Computed values

| crystal | space group | case | theory | remark | result | experiment |
|---|---|---|---|---|---|---|
| Ti2Cd2N | P-3m1, no. 164 | - | DFT-r2SCAN | - | mass density 7.18 g/cc; energy relative to the most stable decomposition products -24 meV atom⁻¹; cohesive energy E_c 4.17 eV atom⁻¹; DOS at E_F 0.44 per eV per atom | - |
| Na2ZnSnO4 | Pc, no. 7 | - | DFT-r2SCAN | - | formation enthalpy -1.73 eV atom⁻¹ | - |
| Hf3Zr3Ta2O6N2S8 | P1, no. 1 | - | DFT-r2SCAN | - | modulus of elasticity in shear 63 GPa; modulus of elasticity 166 GPa | - |
| NaLiSn2N2 | Pm | - | r2SCAN+rVV10 | - | mean atomic volume 16.4 Å³ per atom | - |
| NaBaSb | P-62m | - | DFT-r2SCAN | - | magnetic moment per atom 0.00 μ_B/atom | - |
| Na3CaCuMo3O12 | Ia-3, no. 206 | - | DFT-HSE06 | - | calculated minimum direct band gap 2.70 eV; bandgap calculated with spin–orbit coupling (SOC) 2.67 eV | - |
| Hf4Ta2TlPbB8 | Imm2, no. 44 | - | DFT-r2SCAN | - | mean atomic volume 13.4 Å³ per atom | - |
| LaCu3 (01-12) | R-3m, no. 166 | - | r2SCAN+rVV10 | - | E_vac − E_F 3.21 eV | - |
| TlSi24As8 | P-3m1, no. 164 | - | DFT-r2SCAN | - | magnetic moment per atom 0.00 μ_B/atom | - |
| MnPd2Zn | I4/mmm, no. 139 | - | DFT-r2SCAN | - | maximum local moment m_max 4.10 μ_B; magnetic polarization J 0.00 T; magnitude of the spin polarization at the Fermi level 0.00 %; magnetic energy difference ΔE = E_other − E_FM (lowest-energy other order) -66 meV per magnetic atom | - |
| ScHfO3F | P2_1/c, no. 14 | - | r2SCAN+rVV10 | - | compression modulus 173 GPa | - |
| Cd2P2Se6 | R-3, no. 148 | - | r2SCAN+rVV10 | - | compression modulus 28 GPa | - |
| FeCoGe2 | P21 | (001) surface | DFT-r2SCAN | - | E_surf 1.24 J m-2 | - |
| KScZr2O2N2 | R3m, no. 160 | - | DFT-r2SCAN | - | compression modulus 158 GPa | - |
| Ca7Ge9O24 | P1, no. 1 | - | DFT-r2SCAN | - | mean atomic volume 12.2 Å³ per atom | - |
| La2O3 | Pbcn, no. 60 | - | DFT-HSE06 | - | calculated minimum direct band gap 5.41 eV | La2O3 (C-form, Ia-3): optical gap = 5.6 eV (film, onset of strong absorption, UV absorption edge) |
| Fe2W2MoO12 | Pbcn | - | r2SCAN+U | - | mass density 4.48 g/cc; energy relative to the most stable decomposition products 29 meV atom⁻¹ | - |
| NaGdRu3Si3 | P4/nmm, no. 129 | - | DFT-r2SCAN | the magnetic order is undecided | magnetic moment per atom 0.88 μ_B/atom | - |
| beta-NaFeO2-type MgSiN2 (010) | - | - | DFT-r2SCAN | - | r2SCAN energy change on adsorption of CH4 without dissociation -0.20 eV | - |
| AlSe | P6_3/mmc, no. 194 | - | DFT-HSE06 | - | calculated band-gap energy 2.34 eV | - |
| GeS | Pm, no. 6 | - | r2SCAN+rVV10 | - | calculated minimum direct band gap 1.08 eV | GeS (Pnma): smallest direct gap = 1.6 eV (single crystal, room-temperature absorption) |
| ScAlTe3 | Cmc21 | interstitial H | r2SCAN+rVV10, against HSE06's band edges | - | donor CTL below the CB minimum 0.78 eV; energy of the defect's acceptor level (E_VBM = 0) 0.58 eV; ionization energy of the deepest defect level, measured from the nearer band edge 0.58 eV; ΔE_form(H_i, q = +1) at the VBM 0.98 eV | - |
| Ag2GaBSe4 | I-4, no. 82 | - | DFT-HSE06 | - | mean atomic volume 22.1 Å³ per atom | - |
| K2InGaSeS3 (110) | C2/c, no. 15 | - | DFT-r2SCAN | - | E_surf 0.38 J m-2 | - |
| Sr2InAsO6 | P2_1/c, no. 14 | - | DFT-r2SCAN | - | magnetic moment per atom 0.00 μ_B/atom | - |
| AgTeO3 | P2_1/m, no. 11 | - | DFT-r2SCAN | - | magnetic moment per atom 0.00 μ_B/atom | - |
| Na3Y4AgSe6S2 | R-3m, no. 166 | - | DFT-HSE06 | - | calculated minimum direct band gap 2.92 eV; bandgap calculated with spin–orbit coupling (SOC) 2.56 eV | - |
| Eu3GaO (211) | Pm-3m, no. 221 | - | DFT-r2SCAN | - | E_vac − E_F 2.45 eV | - |
| ZnAl3GeN5 | Cm, no. 8 | - | DFT-HSE06 | - | calculated band-gap energy 4.32 eV | - |
| HgS | Pm-3n | - | DFT-r2SCAN | - | mean atomic volume 32.3 Å³ per atom | HgS (F-43m): volume = 25.05 Å³/atom (diffraction) |
| Ba8Sn3Sb4O24 | Cmmm, no. 65 | - | DFT-r2SCAN | - | formation enthalpy -2.37 eV atom⁻¹ | - |
| Er4Mg3Si2 | Cmmm, no. 65 | - | DFT-r2SCAN | - | modulus of elasticity in shear 43 GPa; modulus of elasticity 104 GPa | - |